- La₂FeIr₃P₄ (P4̄m2): DFT (r2SCAN) atomic volume 17.0 Å³ per atom
- In2NpI4Br2 (C2/m): r2SCAN+U atomic volume 43.3 Å³ per atom
- Cr₅Te₆Se₂ (C2/m): DFT (r2SCAN) atomic volume 24.5 Å³ per atom
- Ac₃MnRe₂N₈ (P3̄m1): DFT (r2SCAN) atomic volume 15.4 Å³ per atom
- C₁₀H₁₀N₄O (Cc): r2SCAN+rVV10 atomic volume 9.3 Å³ per atom
- VFe₅Si₂ (R3̄m): DFT (r2SCAN) atomic volume 10.8 Å³ per atom
- C10H18N8NiO2 (P-1): r2SCAN+rVV10 atomic volume 8.3 Å³ per atom [experiment: volume 8.68 Å³/atom (100 K, diffraction)]
- La₃Y₅Se₈ (R3̄m): r2SCAN+rVV10 atomic volume 25.3 Å³ per atom
- C₂₃H₃₈N₂O (C2): r2SCAN+rVV10 atomic volume 7.8 Å³ per atom
- MgNi₄Al₃ (P4/mmm): DFT (r2SCAN) atomic volume 12.3 Å³ per atom
- C13H9NO2 (P21): r2SCAN+rVV10 atomic volume 9.4 Å³ per atom
- Cs₁₁RbO₃ (Pmn2₁): r2SCAN+rVV10 atomic volume 69.2 Å³ per atom
- Fe2Rh4ZnGa (P4/mmm): DFT (r2SCAN) atomic volume 13.3 Å³ per atom
- CrIrAl₅ (P4/mmm): DFT (r2SCAN) atomic volume 15.9 Å³ per atom
- Rb4K2In2O5 (C2/m): DFT (r2SCAN) atomic volume 21.9 Å³ per atom
- Mg2SBr2 (R-3m): r2SCAN+rVV10 atomic volume 22.6 Å³ per atom